First-principles data

With RPBE, we obtain for the (011) surface plane of AuGa [Pnma] a work function of 4.14 eV. With r2SCAN+rVV10, we obtain for hexagonal PtSn a volume of 20.1 Å³/atom. As measured, it has a volume of 19.81 Å³/atom (diffraction). Calculations on Hf5NiSn3 [P63/mcm] with DFT-PBEsol yield a shear modulus of 66 GPa and a Young's modulus of 170 GPa. With DFT-PBEsol, we obtain for ZrB [R-3m] a density of 6.24 g/cm³, an energy above competing phases of 37 meV/atom and a states at Fermi level of 0.33 per eV per atom. In the lab, ZrB (NaCl type, Fm-3m) shows a density of 6.7 g/cm³ (X-ray).